DFT results

## chalcopyrite AgGaS2 (I-42d), (110) surface, 6.0 Å film
HSE06@PBE results
calculated smallest direct gap: 2.841 eV
measured: bulk AgGaS2 (I-42d): band gap = 2.73 eV (direct)

## InB3P2Sb2 (R3m), (11-20) surface, 7.4 Å film
HSE03 results
calculated smallest direct gap: 1.321 eV

## orthorhombic ordered Sn₀.₅Ge₀.₅Se (Pmc2₁)
GLLB-SC results
calculated smallest direct gap: 1.560 eV

## orthorhombic Sb2Se3 (Pnma), sheet, 1 layer
HSE06@PBE results
calculated smallest direct gap: 1.290 eV
measured: bulk Sb2Se3 (orthorhombic, Pnma): smallest direct gap = 1.17 eV (298 K)

## trigonal MoSeTe (P3̄m1), two-dimensional (2D) nanosheet, 1 monolayer
HSE06@PBE results
calculated smallest direct gap: 1.892 eV

## MgCdZnTe3 (P3m1), (11-20) surface, 9.1 Å film
PBE0@PBE results
calculated smallest direct gap: 3.203 eV

## InAlN2 (P3m1), (11-20) surface, 8.2 Å film
PBEsol+D3 results
calculated smallest direct gap: 1.061 eV
measured: Al0.5In0.5N (alloy, wurtzite, P63mc): optical gap = 2.56 eV (film, sputtered on sapphire, degenerate n-type 10^20-10^21 cm-3, Burstein-Moss shifted)

## monoclinic Bi₂InSbTe₆ (Cm), two-dimensional (2D) nanosheet, 2 monolayers
PBE+D3(BJ) results
calculated smallest direct gap: 0.581 eV

## monoclinic SnPtSe₄ (P2/c), two-dimensional (2D) nanosheet, 2 monolayers
HSE06 hybrid DFT results
calculated smallest direct gap: 1.721 eV

## rock-salt KCl
WC results
calculated smallest direct gap: 5.125 eV
measured: band gap = 8.5 eV

## monoclinic Bi₃SbS₂TeSe₃ (Cm), two-dimensional (2D) nanosheet, 1 monolayer
HSE06@PBE results
calculated smallest direct gap: 1.587 eV

## zinc-blende InP (F-43m), (110) surface, 10.4 Å film
HSE06@PBE results
calculated smallest direct gap: 1.825 eV
measured: bulk InP (sphalerite, F-43m): band gap = 1.35 eV (at Γ)

## Zn4SSeTe2 (Cm)
HSE06@PBE results
calculated smallest direct gap: 1.766 eV

## hexagonal GaP
revPBE results
calculated smallest direct gap: 1.286 eV
measured: GaP (wurtzite, P63mc): band gap = 2.13 eV (nanostructure, 4 K)

## rhombohedral Sc₂InAlN₄ (R3̄m)
DFT (PBEsol) results
calculated smallest direct gap: 2.052 eV

## (100) tetragonal Li₂ScInO₄ surface (I4̄m2), slab thickness = 10.6 Å
r2SCAN meta-GGA results
calculated smallest direct gap: 3.520 eV

## monoclinic ordered In₀.₄Ga₀.₆P (Cm)
HSE06@PBE results
calculated smallest direct gap: 1.727 eV
measured: In0.4Ga0.6P (alloy, F-43m): optical gap = 1.85 eV (continuous film 3-3.5 nm thick on GaP(111), made by In ion implantation and annealing, optical absorption edge extrapolation)

## Sn3Se4S2 (P-1)
HSE06@PBE results
calculated smallest direct gap: 1.712 eV

## (110) tetragonal LiGaS₂ surface (I4̄2d), slab thickness = 10.0 Å
HSE06@PBE results
calculated smallest direct gap: 3.817 eV
measured: bulk LiGaS2 (Pna21): band gap = 3.93 eV (300 K, optical absorption)

## Ga3AlN4 (P3m1), (11-20) surface, 6.4 Å film
HSE06@PBE results
calculated smallest direct gap: 3.158 eV
measured: Ga3AlN4 (alloy, P63mc): band gap = 3.95 eV (film, 106 nm, 300 K, spectroscopic ellipsometry)

## (010) monoclinic Ga₂Se₃ surface, slab thickness = 17.5 Å
PBE0@PBE results
calculated smallest direct gap: 2.881 eV
measured: bulk Ga2Se3 (β, Cc): band gap = 1.98 eV (300 K, electrical)

## Al2TeSe (R3m), sheet, 2 layers
HSE06 hybrid DFT results
calculated smallest direct gap: 2.570 eV

## monoclinic Nb₂SeS₃Br₄ (Cm), two-dimensional (2D) nanosheet, 3 monolayers
rVV10 results
calculated smallest direct gap: 1.247 eV

## monoclinic ordered GeS₀.₅Se₀.₅ (P2₁/m), two-dimensional (2D) nanosheet, 4 monolayers
GLLB-SC results
calculated smallest direct gap: 2.126 eV
measured: bulk GeS0.5Se0.5 (alloy, Pnma): smallest direct gap = 1.38 eV (polarised absorption and photoreflectance)

## (101̄0) hexagonal HgS surface (P6₃mc), slab thickness = 11.0 Å
DFT (PBE) results
calculated smallest direct gap: 0.406 eV
measured: bulk HgS (P3221): band gap = 2.0 eV

## GaAlN2 (R3m), (11-20) surface, 9.5 Å film
WC results
calculated smallest direct gap: 2.079 eV

## (112̄0) rhombohedral GaAlNP surface (R3m), slab thickness = 7.1 Å
HSEsol results
calculated smallest direct gap: 1.762 eV

## (110) zinc-blende HgSe surface (F4̄3m), slab thickness = 8.8 Å
WC results
calculated smallest direct gap: 0.783 eV
measured: bulk HgSe (F-43m): band gap = 0.0 eV (zero-gap material)

## 4H-SiC (P63mc), (10-10) surface, 5.3 Å film, hydrogen-capped
r2SCAN meta-GGA results
calculated smallest direct gap: 3.575 eV
measured: bulk SiC (cubic, F-43m): smallest direct gap = 6.0 eV (300 K)

## Y2PtPdBi2 (R3m), (11-20) surface, 9.4 Å film
DFT (PBEsol) results
remark: doubtful: the gap is so narrow that the bands may be crossed or inverted
calculated smallest direct gap: 0.016 eV

## (100) orthorhombic ordered Cd₀.₅Zn₀.₅F₂ surface (Cmmm), slab thickness = 13.9 Å
DFT (PBEsol) results
calculated smallest direct gap: 2.467 eV

## monoclinic ordered SnS₁.₅Se₀.₅ (Pm), two-dimensional (2D) nanosheet, 3 monolayers
r2SCAN+rVV10 results
calculated smallest direct gap: 1.253 eV